Simulation summary

| Crystal | Symmetry | System | Method | Remark | Result | lab value |
|---|---|---|---|---|---|---|
| B1 yttrium(III) nitride | - | +1.6% biaxial strain in the (110) plane, other dimensions held | revM06 | - | computed Eg^dir 3.285 eV; strain energy 9.454 meV atom⁻¹; ⟨σ∥⟩ (tension positive) 6.510 GPa | unstrained YN (Fm-3m): smallest direct gap = 1.45 eV (powder, optical absorption edge) |
| tetragonal CsAgBr2F | #139 | - | r²SCAN | - | computed band gap 0.00 eV | - |
| tetragonal LaIrAs | #109 | -4.5% uniaxial strain along [100], other dimensions held | r²SCAN | - | strain energy 23.28 meV atom⁻¹; σ (uniaxial, tension positive) -7.855 GPa | - |
| Co5Al | P4/mmm | - | PET-OMat-S (machine-learned potential) | - | C44 154.0 GPa; ν (Hill average) 0.316; longitudinal wave velocity of the polycrystalline aggregate 5.891 km s⁻¹; transverse acoustic velocity vT in polycrystalline form 3.055 km s⁻¹; ΘD (elastic) 454.8 K | - |
| triclinic Mg2Cd3Hg3Se2Te6 | #1 | - | HSE | - | formation energy per atom -0.59 eV atom⁻¹ | - |
| SO3 | P21/c | +1% uniaxial strain along [001] | rev-vdW-DF2 | - | volume 13.2 Å3/atom | unstrained SO3 (P21/c): volume = 13.78 Å³/atom (diffraction) |
| tetragonal Sr6CSCl6 | #123 | - | GGA-PBEsol | - | formation energy per atom -1.86 eV atom⁻¹ | - |
| Cu5Zn4Sn | P4/mmm | - | GGA-PBEsol | - | volume 13.4 Å3/atom | - |
| Y2STeH2 | P-3m1 | - | HSE | - | computed band gap 2.21 eV | - |
| rhombohedral InAl4P4Sb | #160 | +1% biaxial strain in the (0001) plane | HSE | - | strain perpendicular to the (0001) plane -0.508 % | - |
| monoclinic AsS (arsenic(II) sulfide) | #15 | - | HSE06+D3(BJ) | - | computed Eg^dir 2.264 eV; orientationally averaged effective hole mass (harmonic average) 0.681 mₑ | - |
| rhombohedral Pd3Te8 | #148 | at 4 GPa | r²SCAN | - | electronic density of states near the Fermi level (within about 0.4 eV) 0.479 states/eV per atom | - |
| rhombohedral Fe2RuMn3Ni2 | #160 | - | GGA-PBEsol | doubtful | electronic density of states near the Fermi level (within about 0.2 eV) 1.252 states/eV per atom; degree of spin polarisation around EF -8.35 %; highest spin magnetic moment among all atomic sites 1.626 μ_B | - |
| W3MoCu2Co10 | P4/mmm | at 5 GPa | r²SCAN | - | a-axis lattice constant 5.148 angstrom; c-axis length 6.893 angstrom; density ρ 12.40 g/cm^3; average nearest-neighbor distance 2.502 angstrom; shortest Co–neighbor distance in the first coordination shell 2.498 angstrom; maximum first-shell bond length around cobalt 2.577 angstrom | - |
| tetragonal Mn4FePtNi4 | #99 | +1.6% biaxial strain in the (001) plane | PBEsol+SOC | - | computed band gap 0.00 eV | - |
| MgBeSi2P4 | I-4 | - | GGA-PBEsol | doubtful | ⟨ε∞⟩ 9.524; n_avg (long-wavelength limit, mean over directions) 3.086 | - |
| monoclinic ordered InSe1.25S0.75 | #8 | Cm order with 33% unlike pairs | rVV10 | - | volume 25.7 Å3/atom | - |
| tetragonal NaCuC2 | #123 | - | GGA-PBEsol | - | Im(ñ) at 193 nm 0.592 | - |
| trigonal Au3Cu2 | #164 | +2.4% uniaxial strain along [11-20] | MACE-MPA-0 (machine-learned potential) | - | strain energy -0.555 meV atom⁻¹; σ (uniaxial, tension positive) -0.043 GPa | - |
| tetragonal TaS2 (tantalum disulphide) | #136 | - | optB86b-vdW | - | electronic density of states near the Fermi level (within about 0.2 eV) 0.469 states/eV per atom | - |
| monoclinic C14H8S6 | #14 | at 3 GPa | r2SCAN+D4 | - | computed Eg^dir 1.243 eV | - |
| NaCl-type cuprous hydride | - | - | GGA-PBEsol | doubtful | ν (Hill average) 0.376; longitudinal wave velocity of the polycrystalline aggregate 5.240 km s⁻¹; transverse acoustic velocity vT in polycrystalline form 2.337 km s⁻¹; ΘD (elastic) 410.2 K | - |
| Cs2NaTiCl6 | Fm-3m | - | SOGGA11 | - | volume 36.4 Å3/atom | - |
| rhombohedral Hf3SnSe8 | #166 | - | r2SCAN+D3(BJ) | - | electronic density of states near the Fermi level (within about 0.4 eV) 0.170 states/eV per atom | - |